Relaxed structures from a DFT study of Li on Ga's site in GaSb (F-43m)

They can include metastable forms and reference structures, such as a clean host or a free molecule. Learned potentials proposed many of the starting structures, and made any amorphous part.

A periodic cell (Ga26LiSb27, charge -2), relaxed in r2SCAN+rVV10 with forces of up to 0.15 eV/Å left:
54
Lattice="9.157 0 -9.157 0 9.157 -9.157 9.157 9.157 0" pbc="T T T"
Ga 12.154 12.157 -18.271
Ga 15.269 15.28 -18.233
Sb 10.539 10.586 -16.938
Sb 13.705 13.702 -16.808
Sb 16.781 16.836 -16.772
Ga 12.142 9.252 -15.331
Ga 9.207 12.158 -15.32
Ga 12.205 15.238 -15.263
Ga 18.242 15.28 -15.267
Ga 15.253 18.282 -15.251
Ga 15.242 12.214 -15.245
Sb 10.68 7.646 -13.772
Sb 10.659 13.706 -13.762
Sb 13.727 10.649 -13.742
Sb 7.622 10.702 -13.749
Sb 16.804 13.71 -13.712
Sb 13.735 16.772 -13.736
Ga 12.21 6.155 -12.201
Ga 9.154 9.162 -12.228
Ga 12.223 12.215 -12.229
Ga 18.27 12.174 -12.159
Ga 15.265 15.245 -12.205
Ga 9.237 15.286 -12.195
Ga 12.222 18.279 -12.214
Ga 15.319 9.262 -12.149
Sb 10.699 4.574 -10.694
Sb 7.635 7.632 -10.679
Sb 13.779 7.65 -10.673
Sb 4.572 10.702 -10.693
Sb 10.686 10.688 -10.687
Sb 13.758 13.708 -10.667
Sb 7.646 13.788 -10.667
Sb 10.705 16.835 -10.68
Sb 16.91 10.622 -10.554
Ga 9.158 6.082 -9.155
Ga 6.09 9.163 -9.158
Ga 12.228 9.164 -9.153
Ga 9.159 12.225 -9.155
Ga 15.306 12.175 -9.194
Ga 12.208 15.276 -9.223
Li 9.129 18.111 -9.184
Sb 7.62 4.574 -7.613
Sb 4.546 7.645 -7.633
Sb 10.683 7.632 -7.632
Sb 7.63 10.689 -7.624
Sb 13.746 10.703 -7.617
Sb 10.674 13.782 -7.637
Ga 3.041 3.085 -6.109
Ga 6.115 6.155 -6.1
Ga 9.165 9.164 -6.084
Sb 4.582 4.612 -4.574
Sb 10.695 10.701 -4.558
Sb 7.642 7.652 -4.533
Ga 6.124 3.088 -3.037

A periodic cell (Ga63LiSb64, charge -2), relaxed in r2SCAN+rVV10:
128
Lattice="-12.2093 0 12.2093 0 12.2093 12.2093 -12.2093 12.2093 0" pbc="T T T"
Sb -10.694 10.692 4.542
Sb -4.577 4.587 4.579
Sb -7.634 7.646 4.574
Sb -13.742 13.737 4.55
Ga -6.102 6.121 6.106
Ga -9.177 9.181 6.088
Ga -12.214 12.21 6.077
Ga -15.25 15.255 6.095
Sb -7.629 4.587 7.631
Sb -10.684 7.633 7.626
Sb -4.571 7.648 7.638
Sb -13.733 10.689 7.625
Sb -7.63 10.685 7.628
Sb -16.791 13.739 7.626
Sb -10.688 13.734 7.623
Sb -13.738 16.795 7.63
Ga -9.167 6.104 9.167
Ga -12.214 9.154 9.154
Ga -6.09 9.182 9.175
Ga -15.265 12.206 9.153
Ga -9.154 12.216 9.153
Ga -18.32 15.256 9.167
Ga -12.205 15.265 9.153
Ga -15.241 18.339 9.175
Sb -10.681 4.562 10.681
Sb -13.732 7.627 10.686
Sb -7.627 7.634 10.683
Sb -16.792 10.688 10.684
Sb -10.682 10.685 10.682
Sb -4.545 10.693 10.692
Sb -19.865 13.738 10.676
Sb -13.736 13.738 10.682
Sb -7.624 13.734 10.69
Sb -16.786 16.796 10.679
Sb -10.686 16.797 10.686
Sb -13.727 19.883 10.691
Ga -12.209 6.081 12.209
Ga -15.263 9.154 12.204
Ga -9.154 9.155 12.214
Ga -18.338 12.21 12.203
Ga -12.209 12.209 12.209
Ga -6.078 12.211 12.215
Ga -15.264 15.266 12.212
Ga -9.154 15.266 12.206
Ga -18.327 18.299 12.217
Ga -12.208 18.341 12.21
Li -12.214 24.306 12.202
Ga -21.4 15.229 12.255
Ga -15.254 21.379 12.277
Sb -13.737 4.562 13.737
Sb -16.792 7.633 13.734
Sb -10.686 7.627 13.732
Sb -19.874 10.692 13.724
Sb -13.736 10.685 13.736
Sb -7.626 10.689 13.734
Sb -22.969 13.685 13.656
Sb -16.792 13.734 13.73
Sb -10.682 13.739 13.737
Sb -4.551 13.739 13.743
Sb -19.848 16.776 13.723
Sb -13.732 16.797 13.733
Sb -7.63 16.795 13.739
Sb -16.807 19.822 13.73
Sb -10.688 19.882 13.729
Sb -13.73 22.923 13.723
Ga -18.328 9.181 15.242
Ga -21.411 12.275 15.215
Ga -24.37 15.228 15.225
Ga -9.173 18.338 15.245
Ga -12.28 21.382 15.248
Ga -15.25 6.104 15.251
Ga -12.204 9.155 15.264
Ga -15.263 12.216 15.265
Ga -9.153 12.207 15.266
Ga -18.325 15.258 15.264
Ga -12.212 15.266 15.265
Ga -6.096 15.256 15.252
Ga -21.368 18.297 15.258
Ga -15.269 18.316 15.268
Ga -18.316 21.355 15.263
Ga -15.26 24.358 15.26
Sb -13.734 7.634 16.792
Sb -16.789 10.685 16.788
Sb -10.684 10.689 16.793
Sb -19.846 13.719 16.78
Sb -13.727 13.734 16.796
Sb -7.626 13.74 16.793
Sb -22.903 16.776 16.777
Sb -16.788 16.779 16.787
Sb -10.679 16.795 16.788
Sb -19.845 19.831 16.782
Sb -13.73 19.824 16.804
Sb -16.801 22.886 16.8
Ga -15.241 9.182 18.329
Ga -18.316 12.221 18.311
Ga -12.202 12.211 18.342
Ga -21.363 15.258 18.3
Ga -15.265 15.258 18.325
Ga -9.166 15.257 18.324
Ga -24.408 18.299 18.301
Ga -18.314 18.306 18.313
Ga -12.22 18.3 18.325
Ga -21.364 21.355 18.312
Ga -15.263 21.355 18.314
Ga -18.313 24.406 18.313
Sb -16.786 13.721 19.842
Sb -19.84 16.779 19.839
Sb -13.725 16.777 19.849
Sb -22.897 19.823 19.822
Sb -16.784 19.833 19.844
Sb -19.827 22.887 19.826
Sb -13.726 10.693 19.875
Sb -10.675 13.739 19.869
Ga -15.221 12.277 21.408
Ga -12.259 15.231 21.402
Ga -18.304 15.258 21.362
Ga -21.359 18.315 21.358
Ga -15.26 18.299 21.367
Ga -24.349 21.38 21.375
Ga -18.314 21.355 21.364
Ga -21.365 24.36 21.367
Sb -16.779 16.777 22.902
Sb -19.823 19.822 22.897
Sb -22.901 22.924 22.898
Sb -13.663 13.686 22.968
Ga -21.376 21.381 24.348
Ga -15.228 15.232 24.37
Ga -18.302 18.3 24.408

A periodic cell (Ga63LiSb64, charge -2), relaxed in r2SCAN+rVV10:
128
Lattice="-12.2093 0 12.2093 0 12.2093 12.2093 -12.2093 12.2093 0" pbc="T T T"
Sb -10.682 10.683 4.548
Sb -13.733 13.733 4.543
Sb -4.576 4.575 4.575
Sb -7.632 7.631 4.576
Ga -6.105 6.104 6.103
Ga -9.169 9.168 6.093
Ga -12.211 12.211 6.078
Ga -15.25 15.248 6.091
Sb -7.632 4.577 7.632
Sb -10.68 7.626 7.627
Sb -4.578 7.629 7.63
Sb -13.732 10.684 7.622
Sb -7.626 10.68 7.627
Sb -16.791 13.736 7.625
Sb -10.686 13.731 7.623
Sb -13.739 16.787 7.627
Ga -9.169 6.094 9.169
Ga -12.212 9.154 9.153
Ga -6.093 9.169 9.168
Ga -15.267 12.206 9.152
Ga -9.152 12.214 9.152
Ga -18.326 15.25 9.166
Ga -12.206 15.266 9.153
Ga -15.252 18.324 9.166
Sb -10.685 4.546 10.683
Sb -13.733 7.622 10.684
Sb -7.627 7.626 10.679
Sb -16.796 10.684 10.686
Sb -10.679 10.68 10.679
Sb -4.547 10.683 10.683
Sb -19.871 13.735 10.682
Sb -13.737 13.734 10.68
Sb -7.623 13.731 10.686
Sb -16.791 16.788 10.679
Sb -10.686 16.793 10.686
Sb -13.735 19.865 10.681
Ga -12.209 6.08 12.209
Ga -15.265 9.153 12.206
Ga -9.153 9.153 12.213
Ga -18.341 12.212 12.208
Ga -12.209 12.208 12.209
Ga -6.078 12.211 12.21
Ga -15.265 15.266 12.212
Ga -9.154 15.266 12.206
Ga -18.317 18.311 12.219
Ga -12.209 18.34 12.21
Li -12.213 24.407 12.21
Ga -21.389 15.24 12.273
Ga -15.24 21.385 12.268
Sb -13.733 4.544 13.732
Sb -16.79 7.625 13.737
Sb -10.686 7.621 13.733
Sb -19.869 10.682 13.735
Sb -13.738 10.681 13.737
Sb -7.623 10.684 13.731
Sb -22.928 13.688 13.694
Sb -16.795 13.731 13.732
Sb -10.68 13.734 13.737
Sb -4.544 13.732 13.732
Sb -19.836 16.79 13.735
Sb -13.732 16.793 13.731
Sb -7.627 16.788 13.738
Sb -16.79 19.832 13.727
Sb -10.682 19.866 13.736
Sb -13.69 22.919 13.692
Ga -15.249 6.092 15.248
Ga -18.325 9.168 15.25
Ga -21.387 12.271 15.241
Ga -24.352 15.238 15.236
Ga -6.091 15.249 15.25
Ga -12.267 21.386 15.241
Ga -15.231 24.355 15.231
Ga -12.206 9.154 15.266
Ga -15.266 12.214 15.266
Ga -9.152 12.206 15.267
Ga -18.317 15.264 15.265
Ga -12.212 15.266 15.264
Ga -21.362 18.311 15.266
Ga -15.264 18.318 15.263
Ga -9.167 18.324 15.251
Ga -18.306 21.363 15.262
Sb -13.738 7.625 16.79
Sb -16.791 10.68 16.791
Sb -10.687 10.684 16.796
Sb -19.836 13.733 16.792
Sb -13.732 13.732 16.794
Sb -7.626 13.736 16.79
Sb -22.894 16.791 16.792
Sb -16.785 16.786 16.785
Sb -10.68 16.789 16.79
Sb -19.839 19.843 16.788
Sb -13.729 19.834 16.788
Sb -16.786 22.897 16.785
Ga -15.249 9.169 18.325
Ga -18.314 12.22 18.314
Ga -12.209 12.212 18.341
Ga -21.364 15.265 18.31
Ga -15.265 15.264 18.317
Ga -9.166 15.251 18.324
Ga -24.41 18.312 18.313
Ga -18.314 18.314 18.314
Ga -12.22 18.313 18.315
Ga -21.365 21.364 18.322
Ga -15.263 21.363 18.306
Ga -18.314 24.403 18.313
Sb -16.792 13.733 19.835
Sb -19.843 16.787 19.842
Sb -13.735 16.79 19.834
Sb -22.899 19.834 19.838
Sb -16.788 19.843 19.839
Sb -19.842 22.898 19.842
Sb -13.734 10.683 19.87
Sb -10.682 13.735 19.869
Ga -15.241 12.272 21.387
Ga -12.272 15.241 21.386
Ga -18.311 15.265 21.363
Ga -21.365 18.32 21.365
Ga -15.266 18.31 21.362
Ga -24.359 21.387 21.389
Ga -18.322 21.364 21.365
Ga -21.396 24.358 21.395
Sb -13.694 13.692 22.925
Sb -16.792 16.79 22.893
Sb -19.839 19.836 22.899
Sb -22.936 22.925 22.937
Ga -15.237 15.238 24.352
Ga -18.313 18.312 24.408
Ga -21.389 21.388 24.36

A periodic cell (Ga26LiSb27, charge -2), relaxed in HSE06:
54
Lattice="9.157 0 -9.157 0 9.157 -9.157 9.157 9.157 0" pbc="T T T"
Ga 12.157 12.161 -18.273
Ga 15.267 15.278 -18.237
Sb 10.558 10.596 -16.917
Sb 13.708 13.705 -16.806
Sb 16.787 16.828 -16.78
Ga 12.151 9.239 -15.322
Ga 9.202 12.162 -15.316
Ga 12.208 15.238 -15.262
Ga 18.245 15.278 -15.265
Ga 15.259 18.274 -15.257
Ga 15.244 12.211 -15.247
Sb 10.675 7.646 -13.764
Sb 10.663 13.708 -13.761
Sb 7.62 10.7 -13.749
Sb 13.729 10.654 -13.741
Sb 16.8 13.711 -13.715
Sb 13.734 16.776 -13.736
Ga 12.21 6.15 -12.202
Ga 9.152 9.164 -12.225
Ga 15.312 9.247 -12.156
Ga 6.123 12.24 -12.194
Ga 12.222 12.211 -12.227
Ga 18.273 12.176 -12.162
Ga 15.264 15.243 -12.207
Ga 9.234 15.282 -12.197
Ga 12.216 18.274 -12.207
Sb 10.696 4.581 -10.693
Sb 7.632 7.634 -10.683
Sb 13.767 7.65 -10.671
Sb 4.571 10.701 -10.695
Sb 10.684 10.69 -10.684
Sb 13.756 13.71 -10.671
Sb 7.643 13.785 -10.669
Sb 10.697 16.828 -10.676
Sb 16.891 10.629 -10.573
Ga 9.159 6.088 -9.155
Ga 6.092 9.164 -9.16
Ga 9.16 12.226 -9.154
Ga 15.304 12.176 -9.193
Ga 12.21 15.274 -9.221
Li 9.131 18.136 -9.183
Ga 12.226 9.165 -9.149
Sb 7.621 4.582 -7.617
Sb 4.554 7.645 -7.636
Sb 10.684 7.635 -7.629
Sb 7.631 10.69 -7.627
Sb 13.747 10.702 -7.615
Sb 10.677 13.78 -7.635
Ga 3.044 3.081 -6.108
Ga 6.115 6.15 -6.099
Ga 9.166 9.166 -6.085
Sb 4.582 4.61 -4.574
Sb 10.697 10.701 -4.559
Sb 7.644 7.651 -4.542

A periodic cell (Ga26LiSb27, charge -1, net moment 1 μB), relaxed in HSE06:
54
Lattice="9.157 0 -9.157 0 9.157 -9.157 9.157 9.157 0" pbc="T T T"
Ga 12.154 12.173 -18.264
Ga 15.261 15.282 -18.247
Sb 10.56 10.581 -16.912
Sb 13.707 13.706 -16.795
Sb 16.776 16.798 -16.756
Ga 6.107 9.159 -15.253
Ga 12.157 9.245 -15.313
Ga 9.208 12.173 -15.318
Ga 15.247 12.219 -15.243
Ga 18.264 15.28 -15.246
Sb 10.684 7.647 -13.752
Sb 10.675 13.707 -13.763
Sb 7.631 10.706 -13.739
Sb 13.733 10.655 -13.737
Sb 16.796 13.711 -13.706
Sb 13.737 16.779 -13.732
Ga 6.112 6.107 -12.199
Ga 12.215 6.154 -12.195
Ga 3.063 9.159 -12.202
Ga 9.159 9.172 -12.217
Ga 15.314 9.254 -12.155
Ga 12.226 12.219 -12.223
Ga 18.274 12.189 -12.153
Ga 9.229 15.283 -12.206
Sb 10.696 4.582 -10.685
Sb 7.637 7.641 -10.675
Sb 13.767 7.653 -10.67
Sb 4.578 10.707 -10.68
Sb 10.688 10.694 -10.68
Sb 13.764 13.709 -10.673
Sb 7.647 13.781 -10.667
Sb 10.719 16.796 -10.688
Sb 16.898 10.616 -10.569
Ga 9.161 6.101 -9.151
Ga 6.098 9.172 -9.151
Ga 15.314 12.188 -9.192
Ga 12.228 15.277 -9.2
Li 9.133 18.134 -9.181
Ga 12.226 9.175 -9.149
Ga 9.164 12.235 -9.149
Sb 7.627 4.581 -7.615
Sb 4.565 7.646 -7.625
Sb 10.683 7.643 -7.629
Sb 7.634 10.695 -7.622
Sb 13.747 10.707 -7.62
Sb 10.683 13.774 -7.628
Ga 3.052 3.091 -6.099
Ga 12.207 6.103 -6.107
Ga 6.121 6.154 -6.093
Ga 9.166 9.175 -6.083
Sb 4.587 4.611 -4.568
Sb 10.692 10.705 -4.559
Sb 7.646 7.652 -4.541
Ga 6.124 3.095 -3.034

A periodic cell (Ga26LiSb27, charge -2), relaxed in DD-RSH-CAM:
54
Lattice="9.157 0 -9.157 0 9.157 -9.157 9.157 9.157 0" pbc="T T T"
Ga 12.154 12.157 -18.271
Ga 15.269 15.28 -18.233
Sb 10.539 10.586 -16.938
Sb 13.705 13.702 -16.808
Sb 16.781 16.836 -16.772
Ga 12.142 9.252 -15.331
Ga 9.207 12.158 -15.32
Ga 12.205 15.238 -15.263
Ga 18.242 15.28 -15.267
Ga 15.253 18.282 -15.251
Ga 15.242 12.214 -15.245
Sb 10.68 7.646 -13.772
Sb 10.659 13.706 -13.762
Sb 13.727 10.649 -13.742
Sb 7.622 10.702 -13.749
Sb 16.804 13.71 -13.712
Sb 13.735 16.772 -13.736
Ga 12.21 6.155 -12.201
Ga 9.154 9.162 -12.228
Ga 12.223 12.215 -12.229
Ga 18.27 12.174 -12.159
Ga 15.265 15.245 -12.205
Ga 9.237 15.286 -12.195
Ga 12.222 18.279 -12.214
Ga 15.319 9.262 -12.149
Sb 10.699 4.574 -10.694
Sb 7.635 7.632 -10.679
Sb 13.779 7.65 -10.673
Sb 4.572 10.702 -10.693
Sb 10.686 10.688 -10.687
Sb 13.758 13.708 -10.667
Sb 7.646 13.788 -10.667
Sb 10.705 16.835 -10.68
Sb 16.91 10.622 -10.554
Ga 9.158 6.082 -9.155
Ga 6.09 9.163 -9.158
Ga 12.228 9.164 -9.153
Ga 9.159 12.225 -9.155
Ga 15.306 12.175 -9.194
Ga 12.208 15.276 -9.223
Li 9.129 18.111 -9.184
Sb 7.62 4.574 -7.613
Sb 4.546 7.645 -7.633
Sb 10.683 7.632 -7.632
Sb 7.63 10.689 -7.624
Sb 13.746 10.703 -7.617
Sb 10.674 13.782 -7.637
Ga 3.041 3.085 -6.109
Ga 6.115 6.155 -6.1
Ga 9.165 9.164 -6.084
Sb 4.582 4.612 -4.574
Sb 10.695 10.701 -4.558
Sb 7.642 7.652 -4.533
Ga 6.124 3.088 -3.037

A periodic cell (Ga26LiSb27, charge -1, net moment 1 μB), relaxed in DD-RSH-CAM:
54
Lattice="9.157 0 -9.157 0 9.157 -9.157 9.157 9.157 0" pbc="T T T"
Ga 12.149 12.169 -18.26
Ga 15.265 15.287 -18.241
Sb 10.541 10.569 -16.932
Sb 13.706 13.704 -16.8
Sb 16.772 16.81 -16.749
Ga 12.148 9.258 -15.321
Ga 9.213 12.169 -15.322
Ga 6.1 9.16 -15.247
Ga 15.242 12.222 -15.241
Ga 18.257 15.282 -15.249
Sb 10.685 7.646 -13.76
Sb 10.67 13.704 -13.763
Sb 13.734 10.643 -13.736
Sb 7.631 10.708 -13.741
Sb 16.798 13.708 -13.704
Sb 13.736 16.778 -13.733
Ga 6.111 6.108 -12.2
Ga 12.215 6.161 -12.194
Ga 3.069 9.16 -12.208
Ga 9.158 9.174 -12.222
Ga 12.229 12.222 -12.228
Ga 18.27 12.187 -12.151
Ga 9.237 15.289 -12.201
Ga 15.326 9.269 -12.145
Sb 10.7 4.574 -10.688
Sb 7.637 7.639 -10.674
Sb 13.778 7.654 -10.67
Sb 4.577 10.708 -10.68
Sb 10.69 10.694 -10.684
Sb 13.765 13.706 -10.671
Sb 7.65 13.785 -10.666
Sb 10.728 16.806 -10.689
Sb 16.918 10.61 -10.547
Ga 9.159 6.096 -9.152
Ga 12.228 9.176 -9.152
Ga 15.315 12.188 -9.196
Ga 12.225 15.278 -9.204
Li 9.132 18.108 -9.184
Ga 6.094 9.174 -9.15
Ga 9.162 12.235 -9.15
Sb 7.625 4.573 -7.611
Sb 4.556 7.646 -7.623
Sb 10.682 7.639 -7.63
Sb 7.632 10.694 -7.619
Sb 13.749 10.707 -7.621
Sb 10.682 13.775 -7.627
Ga 3.05 3.093 -6.101
Ga 12.206 6.102 -6.108
Ga 6.121 6.16 -6.094
Ga 9.164 9.175 -6.081
Sb 4.586 4.612 -4.568
Sb 10.692 10.705 -4.556
Sb 7.646 7.652 -4.531
Ga 6.125 3.099 -3.033
